formula	space group	system	method	remark	result	observed
rhombohedral Sn2AuIrZr2	R3m	-	MACE-MPA-0 (machine-learned potential)	-	lowest zone-center optical phonon frequency (negative if imaginary) 62.04 cm-1	-
In6TeSe3S2	-	2D form	r2SCAN+D4	doubtful	E_vac − E_CBM 4.4 eV	-
Hf2AlTiC4	Pmmm	-	DFT (LDA)	-	unit-cell parameter a 3.156 angstrom; b-axis length 4.395 angstrom; unit-cell edge length c 6.338 angstrom	-
tetragonal Pb3STe2	I4/mmm	(100) facet, 8.9 Å film	DFT (PBEsol)	-	average nearest-neighbor distance ⟨dNN⟩ 2.925 angstrom; film thickness (nucleus to nucleus) 7.258 angstrom; minimum interatomic distance 2.782 angstrom	-
rhombohedral ordered AlAs0.5Sb0.5	R3m	-	DFT (PBE)	-	average volume per atom 27 Å³ per atom	-
tetragonal Pt4Ru	I4/mmm	(110) facet, 7.8 Å film	DFT (PBEsol)	doubtful: it includes the strain energy of another functional's geometry	surface energy 2.5 J/m^2	-
orthorhombic Ga2Tl2SeTeS2	Pma2	-	DFT (PBEsol)	-	average volume per atom 25 Å³ per atom	-
orthorhombic IrNiSi2	Pmn21	-	r2SCAN+rVV10	-	density of electronic states g(E) within roughly 0.4 eV on either side of the Fermi level 0.183 states/eV per atom	-
monoclinic HgCd4MgSe6	Cm	-	DFT (PBEsol)	-	harmonic average of the effective mass of holes over crystal directions 0.178 m₀	-
orthorhombic ZnMg2O3	Immm	(010) facet, 6.4 Å film	PBEsol+D3(BJ)	-	E_vac − E_CBM 2.4 eV	-
tetragonal ScCsF4	I-4m2	(100) facet, 16.2 Å film	DFT (PBEsol)	-	average nearest-neighbor distance ⟨dNN⟩ 2.092 angstrom; film thickness (nucleus to nucleus) 14.85 angstrom; minimum interatomic distance 1.918 angstrom	-
orthorhombic Al3Ni5	Cmmm	Cu substituting for Ni (CuNi) (next to 6 Al and 7 Ni), under -2% of biaxial strain in the (001) plane ({110} on the underlying tetragonal axes), 20% Cu	DFT (PBE)	-	density of electronic states g(E) within roughly 0.4 eV on either side of the Fermi level 0.476 states/eV per atom	-
GaNbO4	C2/m	(001) surface, 12.6 Å film	HSE06@PBE	-	computed band gap 5.4 eV	-
monoclinic ordered WGe0.5Si1.5	P2/m	neutral antisite Si on the Ge sublattice (SiGe), 24-atom cell, from the pure elements	WC	doubtful: it includes the strain energy of another functional's geometry	formation energy -0.8 eV	-
hexagonal Sn2Au3Ag3	P-6m2	Bi substituting for Sn (BiSn) (site 2 of 2), 1 in 6	MS2	-	density of electronic states g(E) within roughly 0.4 eV on either side of the Fermi level 0.280 states/eV per atom	-
tetragonal Al2Pt	I4/mmm	Ag substituting for Pt (AgPt), under +1% of biaxial strain in the (001) plane, 1 in 8	DFT (LDA)	-	density of electronic states g(E) within roughly 0.4 eV on either side of the Fermi level 0.396 states/eV per atom	-
TiO2-II	-	(100) facet, 9.1 Å film	revPBE	doubtful: it includes the strain energy of another functional's geometry	surface energy 1.0 J/m^2	TiO2 (rutile, P42/mnm): mean surface energy = 2.2 J/m² (surface enthalpy)
RbPb2PBr2	P-6m2	Se substituting for Br, 12.5% Se	DFT (LDA)	doubtful: the moment doesn't fit the electron count, so bands are partly filled on this k-mesh	net spin magnetic moment per cell 0.663 μB; maximum site-projected spin moment 0.137 μB	-
Co	-	thin (001)-oriented layer, about 12 Å thick, with Ni for the outermost Co	PW91	-	total magnetic moment per atom 1.4 μ_B/atom	-
orthorhombic NbScSi2	Pmn21	-	AM05	doubtful: it includes the strain energy of another functional's geometry	E_f -0.8 eV atom⁻¹	-
trigonal NbWS3Te	P3m1	neutral vacancy on the Te sublattice (VTe), 24-atom cell, from the pure elements	DFT (LDA)	doubtful: it includes the strain energy of another functional's geometry	formation energy 0.5 eV	-
rocksalt ZnO	-	-	PBE+D4	-	average volume per atom 10 Å³ per atom	ZnO (P63mc): volume = 11.90 Å³/atom (293 K, diffraction)
WGeSi	I4mm	V substituting for W, 20% V	DFT (PBE)	-	density of electronic states g(E) within roughly 0.4 eV on either side of the Fermi level 0.258 states/eV per atom	-
tetragonal Al2Ga	I4/mmm	(001) facet, 5.9 Å film	PBE+D2	doubtful	density of electronic states g(E) within roughly 0.2 eV on either side of the Fermi level 0.498 states/eV per atom	-
orthorhombic AlGa5P3As3	Pmm2	-	DFT (PBEsol)	-	unit-cell parameter a 3.928 angstrom; b-axis length 3.928 angstrom; unit-cell edge length c 16.63 angstrom	-
monoclinic GeSi2N4	P21/m	(010) facet, 4.5 Å film	PET-OMat-S (machine-learned potential)	-	surface energy 2.5 J/m^2	-
monoclinic PtHfS2Se2	Pm	-	optB88-vdW	-	bulk modulus 40 GPa	-
In2AsSb	Pmn21	(100) surface, 9.1 Å film	PBE+D4	doubtful: it includes the strain energy of another functional's geometry	surface energy 0.5 J/m^2	-
InGa3N4	P-43m	-	GFN1-xTB (tight binding)	-	highest zone-center phonon frequency of the computed cell 464.3 cm-1; ΔE_mix vs. F-43m GaN and F-43m InN -50.88 meV atom⁻¹	-
rhombohedral Y4LaN5	R-3m	(11-20) facet, 7.0 Å film	r2SCAN+rVV10	-	E_vac − E_VBM 2.8 eV	-
monoclinic SnTaTe4	P2/m	-	PET-OMAD-S (machine-learned potential)	doubtful: it includes the strain energy of another functional's geometry	E_f -0.2 eV atom⁻¹	-
rhombohedral Zr3CN	R-3	-	PET-OMat-S (machine-learned potential)	-	bulk modulus 177 GPa	-